Within DFT (r2SCAN), MnB4O7 (F-43m) is found to have a calculated band-gap energy of 2.05 eV.

Within hybrid DFT (HSE06), ordered TlI0.5Br0.5 (Fm-3m) is found to have a calculated band-gap energy of 2.25 eV.

Within hybrid DFT (HSE06), Cu2MnGaTe4 (I-42m) is found to have a calculated band-gap energy of 0.00 eV.

K3Al2F9 (R3m) was studied in hybrid DFT (HSE06), where its calculated band-gap energy equals 9.39 eV.

NaSeO3 (P21/m) was studied in hybrid DFT (HSE06), where its calculated band-gap energy equals 5.42 eV.

marcasite-type iron diphosphide was studied in hybrid DFT (HSE06), where its calculated band-gap energy equals 1.57 eV. As measured, it has a band gap of 0.37 eV.

NiSi3P4 (I-42m) was studied in hybrid DFT (HSE06), where its calculated band-gap energy equals 0.91 eV.

Within r2SCAN+U, NaMnWCl6 (R3) is found to have a calculated band-gap energy of 3.76 eV.

CsInHfF6 (P3m1) was studied in hybrid DFT (HSE06), where its calculated band-gap energy equals 5.72 eV.

Within HSE06+D3, potassium tetrachloropalladate(II) (P4/mmm) is found to have a calculated band-gap energy of 3.14 eV. Measurements on it find an optical gap of 1.83 eV (single crystal, 8 K, optical absorption).

Within hybrid DFT (HSE06), AgBe3AlTe5 (P1) is found to have a calculated band-gap energy of 2.65 eV.

Within hybrid DFT (HSE06), Sr3AsCl3 (Pm-3m) is found to have a calculated band-gap energy of 2.42 eV.